Computed values

Formula	Space group	Case	Functional	Remark	Result	expt.
In3Bi3S8	R-3m	-	DFT-r2SCAN	-	unit-cell parameter a 8.176 angstrom; length of lattice vector c 19.48 angstrom	-
HfPt2Se3Te3	Cm	P substituting for Te (site 3 of 3), 1 in 12	r2SCAN+D3(BJ)	-	unit-cell parameter a 19.30 angstrom; b-axis length 3.834 angstrom; length of lattice vector c 6.047 angstrom; mean dopant-site bond length (CN = 3) 2.395 angstrom; volumetric strain based on volume per atom -2.075 %	-
Fe₂MnPt	I4/mmm, no. 139	copper at the iron position, 1/18 substitution	DFT-PBEsol	not the ground state	unit-cell parameter a 3.593 angstrom; length of lattice vector c 7.906 angstrom; mean dopant-site bond length (CN = 12) 2.621 angstrom; volumetric strain based on volume per atom -0.017 %	-
FePSe	P21/c	Te substituting for P, 1 in 12	DFT-r2SCAN	-	unit-cell parameter a 5.763 angstrom; b-axis length 5.713 angstrom; length of lattice vector c 5.810 angstrom; mean dopant-site bond length (CN = 4) 2.453 angstrom; volumetric strain based on volume per atom 2.605 %	-
MnPd₆Ta	P4/mmm, no. 123	niobium at the tantalum position, 1/4 substitution	DFT-PBEsol	-	unit-cell parameter a 3.890 angstrom; length of lattice vector c 7.760 angstrom; mean dopant-site bond length (CN = 12) 2.739 angstrom; volumetric strain based on volume per atom 0.020 %	-
LiMnSb	P4/nmm, no. 129	tin at the antimony position, 1/8 substitution	DFT-r2SCAN	-	unit-cell parameter a 4.492 angstrom; length of lattice vector c 6.683 angstrom; mean dopant-site bond length (CN = 8) 2.788 angstrom; volumetric strain based on volume per atom -0.294 %	-
Cd3Hg2S4Se	I-4m2	-	DFT-HSE06	-	unit-cell parameter a 4.211 angstrom; length of lattice vector c 29.71 angstrom; crystal density 5.960 g/cm³; average nearest-neighbour interatomic distance 2.567 angstrom; minimum interatomic distance 2.554 angstrom	-
YPt2Ni3	P6/mmm	Lu substituting for Y, 1 in 6	DFT-PBEsol	-	unit-cell parameter a 5.005 angstrom; length of lattice vector c 4.133 angstrom; mean dopant-site bond length (CN = 18) 3.118 angstrom; volumetric strain based on volume per atom -0.284 %	-
Br₄HgLi₂	P4̄2m, no. 111	-	DFT-r2SCAN	-	unit-cell parameter a 5.930 angstrom; length of lattice vector c 5.808 angstrom	-
UFe6Ge6	P6/mmm	-	DFT-PBEsol	-	unit-cell parameter a 5.006 angstrom; length of lattice vector c 8.016 angstrom	-
S₃Sn₂Te	-	two-dimensional crystal	DFT-r2SCAN	-	unit-cell parameter a 7.559 angstrom; b-axis length 13.10 angstrom; vertical distance between the top and bottom atoms 3.723 angstrom	-
RbKSb2S4	C2	-	DFT-HSE06	-	unit-cell parameter a 8.977 angstrom; b-axis length 9.740 angstrom; length of lattice vector c 6.895 angstrom	-
ZrNiSi	Imm2	-	DFT-r2SCAN	-	unit-cell parameter a 3.932 angstrom; b-axis length 6.651 angstrom; length of lattice vector c 6.873 angstrom	-
C₅Nb₂TaV₂	C2/m, no. 12	-	DFT-r2SCAN	-	unit-cell parameter a 10.26 angstrom; b-axis length 3.086 angstrom; length of lattice vector c 7.570 angstrom; crystal density 8.420 g/cm³; average nearest-neighbour interatomic distance 2.109 angstrom; cell angle beta (conventional cell) 119.5 deg	-
ScAs3S6	P21/m	O substituting for S (site 2 of 6), 1 in 24	r2SCAN+D3(BJ)	-	unit-cell parameter a 10.87 angstrom; b-axis length 3.507 angstrom; length of lattice vector c 11.36 angstrom; mean dopant-site bond length (CN = 2) 1.882 angstrom; volumetric strain based on volume per atom -0.427 %	-
famatinite (Cu₃S₄Sb)	-	-	DFT-r2SCAN	-	unit-cell parameter a 5.371 angstrom; length of lattice vector c 10.74 angstrom	a = 5.38 Å (X-ray powder photographs)
Ti13Ni2	P-1	-	DFT-r2SCAN	-	unit-cell parameter a 5.367 angstrom; b-axis length 7.059 angstrom; length of lattice vector c 7.113 angstrom	-
MgMoF5	C2/c	Na substituting for Mg, 1 in 4	DFT-r2SCAN	not the ground state	unit-cell parameter a 8.737 angstrom; b-axis length 6.504 angstrom; length of lattice vector c 7.613 angstrom; mean dopant-site bond length (CN = 5) 2.272 angstrom; volumetric strain based on volume per atom 3.950 %	-
La₂O₄Zn	C2/m, no. 12	-	DFT-HSE06	-	unit-cell parameter a 13.95 angstrom; b-axis length 3.805 angstrom; length of lattice vector c 10.07 angstrom; cell angle beta (conventional cell) 118.6 deg	-
Ni₄RuSi₁₀	R3̄m, no. 166	-	DFT-PBEsol	-	unit-cell parameter a 3.826 angstrom; length of lattice vector c 47.42 angstrom	-
BaSnZn	P6₃/mmc, no. 194	-	DFT-r2SCAN	-	unit-cell parameter a 4.692 angstrom; length of lattice vector c 9.982 angstrom; crystal density 5.610 g/cm³; average nearest-neighbour interatomic distance 3.033 angstrom; minimum interatomic distance 2.709 angstrom	a = 4.699, c = 9.843 Å (diffraction)
shandite Co3Sn2Se2	R-3m	-	DFT-r2SCAN	-	unit-cell parameter a 5.472 angstrom; length of lattice vector c 14.01 angstrom	-
C₆Ti₃VZr₂	P4/mmm, no. 123	hafnium at the zirconium position, 1/8 substitution	DFT-r2SCAN	-	unit-cell parameter a 3.156 angstrom; length of lattice vector c 13.23 angstrom; mean dopant-site bond length (CN = 6) 2.240 angstrom; volumetric strain based on volume per atom -0.243 %	-
EuInPt₄	F4̄3m, no. 216	barium at the europium position, 1/4 substitution	DFT-PBEsol	-	unit-cell parameter a 7.617 angstrom; mean dopant-site bond length (CN = 16) 3.245 angstrom; volumetric strain based on volume per atom 1.506 %	-
Hg3STe2	I-4m2	-	DFT-r2SCAN	-	unit-cell parameter a 4.528 angstrom; length of lattice vector c 18.88 angstrom; crystal density 7.624 g/cm³; average nearest-neighbour interatomic distance 2.728 angstrom; minimum interatomic distance 2.632 angstrom	-
Ag₆Au₂Mn	C2/m, no. 12	-	DFT-r2SCAN	-	unit-cell parameter a 12.58 angstrom; b-axis length 4.006 angstrom; length of lattice vector c 6.471 angstrom; crystal density 11.79 g/cm³; average nearest-neighbour interatomic distance 2.841 angstrom; cell angle beta (conventional cell) 108.8 deg	-
chalcopyrite copper aluminum disulfide	-	iron at the copper position, 1/8 substitution	DFT-r2SCAN	-	unit-cell parameter a 5.300 angstrom; length of lattice vector c 10.47 angstrom; mean dopant-site bond length (CN = 4) 2.322 angstrom; volumetric strain based on volume per atom 0.319 %	-
CN₃Ti₆V₂	Cm, no. 8	zirconium at the titanium position (site 1 of 6), 1/18 substitution	DFT-r2SCAN	-	unit-cell parameter a 9.739 angstrom; b-axis length 4.034 angstrom; length of lattice vector c 8.473 angstrom; mean dopant-site bond length (CN = 3) 2.190 angstrom; volumetric strain based on volume per atom 1.359 %	-
In₂MgSr₂	P4/mbm, no. 127	zinc at the indium position, 1/12 substitution	DFT-r2SCAN	-	unit-cell parameter a 7.988 angstrom; length of lattice vector c 5.194 angstrom; mean dopant-site bond length (CN = 9) 3.331 angstrom; volumetric strain based on volume per atom -0.823 %	-
In2SnS5	P1	-	DFT-HSE06	-	unit-cell parameter a 6.389 angstrom; b-axis length 6.548 angstrom; length of lattice vector c 6.865 angstrom	-
double perovskite La₂MgO₆Ti	-	-	DFT-PBEsol	-	unit-cell parameter a 5.525 angstrom; b-axis length 5.574 angstrom; length of lattice vector c 9.569 angstrom	a = 5.564 Å (powder XRD, on the paper's own axes)
Zn₃V₂O₈ (zinc orthovanadate)	Cmce, no. 64	lead at the vanadium position, 1/4 substitution	DFT-r2SCAN	-	unit-cell parameter a 6.094 angstrom; b-axis length 11.75 angstrom; length of lattice vector c 8.373 angstrom; mean dopant-site bond length (CN = 4) 2.072 angstrom; volumetric strain based on volume per atom 4.147 %	-